Computed values

[r2SCAN meta-GGA] tetragonal LaSi₂NbO₈ in I4̄: average volume per atom = 11 A^3/atom
[PET-OMat-S (machine-learned potential)] Ag2SnSb2 in R-3m (remark: doubtful: it relaxed to a cell whose proportions differ from the given one's by over 8%): average volume per atom = 25 A^3/atom
[r2SCAN meta-GGA] FeNi4 in Immm: average volume per atom = 11 A^3/atom
[DFT-LDA] rhombohedral KNa₂BiBr₆ in R3, -0.8% biaxial strain in the (0001) plane: average volume per atom = 31 A^3/atom
[r2SCAN meta-GGA] tetragonal CaB₂C₂ in I4/mcm: average volume per atom = 11 A^3/atom
[HSE06 hybrid DFT] B20 NiSi in P2₁3, -2.4% uniaxial strain along [001]: average volume per atom = 11 A^3/atom; vs measured: unstrained NiSi (Pnma): volume = 12.10 Å³/atom (diffraction)
[WC] trigonal PbAs₂O₆ in P3̄1m: average volume per atom = 13 A^3/atom
[r2SCAN-L] rhombohedral K₂BaW₂O₈ in R3̄m: average volume per atom = 17 A^3/atom
[N12] orthorhombic BeCd₄STe₄ in Imm2: average volume per atom = 30 A^3/atom
[DFT-LDA] tetragonal WNi₆In in P4/mmm: average volume per atom = 12 A^3/atom
[HISS] tetragonal Pt₃AuZn₂ in P4/mmm: average volume per atom = 15 A^3/atom
[r2SCAN meta-GGA] tetragonal Ga₂AlBSb₄ in P4̄2m: average volume per atom = 26 A^3/atom
[DFT-LDA] cubic VMo₃ in Fm3̄m: average volume per atom = 14 A^3/atom
[r2SCAN+D3(BJ)] MoSi2-type Ti2Pd in I4/mmm, -3% biaxial strain in the (100) plane: average volume per atom = 15 A^3/atom; vs measured: unstrained Ti2Pd (I4/mmm): volume = 16.00 Å³/atom (diffraction)
[DFT-LDA] tetragonal Ti₂AuNi₃Al₂ in P4̄m2: average volume per atom = 13 A^3/atom
[GGA-PBEsol] monoclinic In₂PSb in Cm: average volume per atom = 30 A^3/atom